compound & symmetry & system & method & remark & result & experimental value \\
\hline
tetragonal RuIrCo₂ & P4/mmm, no. 123 & - & PET-OMat-S (machine-learned potential) & - & elastic constant C44 195.2 GPa; Hill-averaged Poisson ratio 0.238; v_L (polycrystal) 5.477 km s⁻¹; transverse acoustic velocity v_T in polycrystalline form 3.212 km s⁻¹; Debye temperature from elastic constants 458.1 K & - \\
tetragonal MnPt₂Ni₉ & P4/mmm, no. 123 & - & PET-OMat-S (machine-learned potential) & - & elastic constant C44 117.5 GPa & - \\
TaCr3Si4 & R3 & - & MACE-MPA-0 (machine-learned potential) & - & elastic constant C44 88.44 GPa; Hill-averaged Poisson ratio 0.297; v_L (polycrystal) 6.588 km s⁻¹; transverse acoustic velocity v_T in polycrystalline form 3.539 km s⁻¹; Debye temperature from elastic constants 494.2 K & - \\
trigonal ordered GaP₀.₅As₀.₅ & P3m1, no. 156 & - & PET-OMat-S (machine-learned potential) & - & elastic constant C44 34.95 GPa; Hill-averaged Poisson ratio 0.240; empirically estimated Vickers hardness 6.319 GPa; v_L (polycrystal) 5.175 km s⁻¹; transverse acoustic velocity v_T in polycrystalline form 3.028 km s⁻¹; Debye temperature from elastic constants 355.1 K & - \\
hexagonal CoCu & P6̄m2, no. 187 & - & SevenNet-0 (machine-learned potential) & - & elastic constant C44 37.55 GPa; Hill-averaged Poisson ratio 0.349; v_L (polycrystal) 4.828 km s⁻¹; transverse acoustic velocity v_T in polycrystalline form 2.326 km s⁻¹; Debye temperature from elastic constants 345.5 K & - \\
ScTaPd2Si2 & R3m & - & PET-OMat-S (machine-learned potential) & - & elastic constant C44 42.23 GPa & - \\
trigonal In₃NP₂ & P3m1, no. 156 & - & PET-OMat-S (machine-learned potential) & - & elastic constant C44 28.58 GPa; Hill-averaged Poisson ratio 0.299; empirically estimated Vickers hardness 4.823 GPa; v_L (polycrystal) 4.671 km s⁻¹; transverse acoustic velocity v_T in polycrystalline form 2.503 km s⁻¹; Debye temperature from elastic constants 293.4 K & - \\
tetragonal NaLaPb₂O₆ & P4/mmm, no. 123 & - & GGA-PBEsol & - & elastic constant C44 33.92 GPa; Hill-averaged Poisson ratio 0.321; v_L (polycrystal) 4.953 km s⁻¹; transverse acoustic velocity v_T in polycrystalline form 2.541 km s⁻¹; Debye temperature from elastic constants 344.2 K & - \\
tetragonal niobium monophosphide & I4₁md, no. 109 & - & PET-OMAD-S (machine-learned potential) & - & elastic constant C44 91.17 GPa; Hill-averaged Poisson ratio 0.276; v_L (polycrystal) 6.752 km s⁻¹; transverse acoustic velocity v_T in polycrystalline form 3.757 km s⁻¹; Debye temperature from elastic constants 498.8 K & C44 109 GPa (tetragonal non-centrosymmetric, single crystal, 77 K, ultrasound pulse-echo) \\
PtSi5C5Sn & P3m1 & - & SevenNet-l3i5 (machine-learned potential) & - & elastic constant C44 51.76 GPa; Hill-averaged Poisson ratio 0.319; v_L (polycrystal) 7.037 km s⁻¹; transverse acoustic velocity v_T in polycrystalline form 3.626 km s⁻¹; Debye temperature from elastic constants 518.9 K & - \\
trigonal SiSSe & P3m1, no. 156 & same cell size and shape as GeSSe & MACE-MPA-0+D3(BJ) (machine-learned potential) & - & elastic constant C44 6.30 GPa; Hill-averaged Poisson ratio 0.244 & - \\
rhombohedral Al₂PN & R3m, no. 160 & - & GGA-PBE & doubtful & elastic constant C44 53.04 GPa; Hill-averaged Poisson ratio 0.316; empirically estimated Vickers hardness 7.033 GPa; v_L (polycrystal) 8.023 km s⁻¹; transverse acoustic velocity v_T in polycrystalline form 4.163 km s⁻¹; Debye temperature from elastic constants 559.0 K & - \\
wurtzite indium(III) antimonide & - & - & GGA-PBE & doubtful & elastic constant C44 15.52 GPa; Hill-averaged Poisson ratio 0.285; empirically estimated Vickers hardness 2.777 GPa; v_L (polycrystal) 3.373 km s⁻¹; transverse acoustic velocity v_T in polycrystalline form 1.849 km s⁻¹; Debye temperature from elastic constants 185.0 K & InSb (F-43m): longitudinal speed of sound 3.4 km/s, transverse speed of sound 1.91 km/s (293 K), Debye temperature 207 K; InSb (sphalerite, F-43m): Poisson's ratio 0.27; InSb (zincblende, F-43m): Knoop hardness 223 kgf/mm² (300 K) \\
tetragonal Co₃Pt₂Ni₃ & P4mm, no. 99 & - & EAM (force field) & - & elastic constant C44 93.93 GPa & - \\
hexagonal Co₂AlNi & P6̄m2, no. 187 & - & EAM (force field) & doubtful: it relaxed to a cell whose proportions differ from the given one's by over 8% & elastic constant C44 36.52 GPa; Hill-averaged Poisson ratio 0.338; v_L (polycrystal) 5.071 km s⁻¹; transverse acoustic velocity v_T in polycrystalline form 2.510 km s⁻¹; Debye temperature from elastic constants 364.8 K & - \\
trigonal MnFePtCo₉ & P3m1, no. 156 & - & PET-OMat-S (machine-learned potential) & - & elastic constant C44 63.37 GPa; Hill-averaged Poisson ratio 0.275; v_L (polycrystal) 5.026 km s⁻¹; transverse acoustic velocity v_T in polycrystalline form 2.799 km s⁻¹; Debye temperature from elastic constants 410.5 K & - \\
wurtzite InN & P63mc & - & GGA-PBE & - & elastic constant C44 46.53 GPa; Hill-averaged Poisson ratio 0.304; empirically estimated Vickers hardness 7.704 GPa; v_L (polycrystal) 5.295 km s⁻¹; transverse acoustic velocity v_T in polycrystalline form 2.808 km s⁻¹; Debye temperature from elastic constants 366.8 K & Vickers hardness 11.2 GPa, Debye temperature 660 K (wurtzite, calorimetric, calorimetry); InN (P63mc): C44 55 GPa (film, grazing-incidence inelastic x-ray scattering) \\
tetragonal ordered Sn₀.₁Si₀.₉ & I4̄m2, no. 119 & - & SevenNet-l3i5 (machine-learned potential) & - & elastic constant C44 45.86 GPa; Hill-averaged Poisson ratio 0.280; empirically estimated Vickers hardness 6.109 GPa; v_L (polycrystal) 6.838 km s⁻¹; transverse acoustic velocity v_T in polycrystalline form 3.779 km s⁻¹; Debye temperature from elastic constants 448.9 K & - \\
AgAuCu2Sn4 & P3m1 & - & SevenNet-l3i5 (machine-learned potential) & - & elastic constant C44 24.68 GPa; Hill-averaged Poisson ratio 0.394; v_L (polycrystal) 3.183 km s⁻¹; transverse acoustic velocity v_T in polycrystalline form 1.331 km s⁻¹; Debye temperature from elastic constants 161.0 K & - \\
cubic Li₃Ga & Fm3̄m, no. 225 & same cell size and shape as Li₃Ag & DFT-LDA & - & elastic constant C44 33.78 GPa; Hill-averaged Poisson ratio 0.228; v_L (polycrystal) 4.596 km s⁻¹; transverse acoustic velocity v_T in polycrystalline form 2.729 km s⁻¹; Debye temperature from elastic constants 363.7 K & - \\
ZnHgTe2 & P3m1 & on the lattice of CdHgTe2 & DFT-LDA & - & elastic constant C44 15.82 GPa; Hill-averaged Poisson ratio 0.249; v_L (polycrystal) 2.872 km s⁻¹; transverse acoustic velocity v_T in polycrystalline form 1.661 km s⁻¹; Debye temperature from elastic constants 169.8 K & - \\
hexagonal ordered MnSe₀.₅Te₀.₅ & P6̄m2, no. 187 & - & MACE-MPA-0 (machine-learned potential) & not the ground state & elastic constant C44 28.00 GPa; Hill-averaged Poisson ratio 0.276; v_L (polycrystal) 3.585 km s⁻¹; transverse acoustic velocity v_T in polycrystalline form 1.996 km s⁻¹; Debye temperature from elastic constants 236.9 K & - \\
rhombohedral SnNiTe₂ & R3̄m, no. 166 & - & PET-OMat-S (machine-learned potential) & - & elastic constant C44 34.28 GPa; Hill-averaged Poisson ratio 0.330; v_L (polycrystal) 3.485 km s⁻¹; transverse acoustic velocity v_T in polycrystalline form 1.756 km s⁻¹; Debye temperature from elastic constants 202.3 K & - \\
wurtzite zinc telluride & - & - & bond-order (force field) & - & elastic constant C44 19.40 GPa; Hill-averaged Poisson ratio 0.337; v_L (polycrystal) 3.867 km s⁻¹; transverse acoustic velocity v_T in polycrystalline form 1.916 km s⁻¹; Debye temperature from elastic constants 212.4 K & ZnTe (F-43m): Poisson's ratio 0.3 (isotropic average of measured elastic constants), longitudinal speed of sound 3.8 km/s (298 K), Debye temperature 223.2 K (0 K value from elastic constants) \\